WGe2 (I4/mmm): calculated and measured properties

### Density
| source | value | notes |
|---|---|---|
| PBE+D3(BJ) | 12.16 g/cm³ | calculated |
| PBEsol | 12.2 g/cm³ | calculated |
| LDA | 12.47 g/cm³ | calculated |
| r2SCAN+D3(BJ) | 12.26 g/cm³ | calculated |
| PBE | 11.81 g/cm³ | calculated |
| r2SCAN | 12.1 g/cm³ | calculated |
| r2SCAN+rVV10 | 12.2 g/cm³ | calculated |
| expt. | 12.1 g/cm³ | MoSi2 type, X-ray density, Ge-rich limit of homogeneity range, X-ray powder diffraction |

### Lattice constant c
| source | value | notes |
|---|---|---|
| PBE | 8.288 Å | calculated |
| PBE+D3(BJ) | 8.206 Å | calculated |
| LDA | 8.133 Å | calculated |
| r2SCAN | 8.181 Å | calculated |
| PBEsol | 8.196 Å | calculated |
| r2SCAN+D3(BJ) | 8.145 Å | calculated |
| expt. | 8.192 Å | powder, diffraction |

### Lattice constant a
| source | value | notes |
|---|---|---|
| LDA | 3.283 Å | calculated |
| PBEsol | 3.306 Å | calculated |
| PBE+D3(BJ) | 3.309 Å | calculated |
| PBE | 3.342 Å | calculated |
| r2SCAN+D3(BJ) | 3.308 Å | calculated |
| r2SCAN | 3.323 Å | calculated |
| expt. | 3.32 Å | MoSi2 type, Ge-rich limit of homogeneity range, quenched from 77 kbar synthesis, X-ray powder diffraction |
| expt. | 3.337 Å | MoSi2 type, W-rich limit of homogeneity range, quenched from 77 kbar synthesis, X-ray powder diffraction |